Simulation summary

DFT-HSE06 predicts that BaAl2H8 in R-3m has a theoretical VBM–CBM gap of 4.84 eV.

DFT-HSE06 gives magnesium tetraphosphide in P21/c a theoretical VBM–CBM gap of 1.20 eV.

r2SCAN+rVV10 gives α-tin monosulfide a theoretical VBM–CBM gap of 0.98 eV. In experiments on it, the band gap is 1.1 eV.

HSEsol gives magnesium iron hydride in Fm-3m a theoretical VBM–CBM gap of 4.14 eV.

DFT-r2SCAN predicts that zircon-type lutetium orthovanadate has a theoretical VBM–CBM gap of 3.32 eV. Experiment gives it a band gap of 3.87 eV (luminescence excitation spectra).

DFT-HSE06 gives K4Mg3H10 in I4/mmm a theoretical VBM–CBM gap of 4.12 eV.

DFT-HSE06 predicts that sodium aluminum sulfate in C2/m has a theoretical VBM–CBM gap of 7.92 eV.

GW (G0W0@r2SCAN) gives Os2Si3 in P-4c2 a theoretical VBM–CBM gap of 1.07 eV. Experiment gives Os2Si3 (orthorhombic, Pbcn) a band gap of 2.3 eV.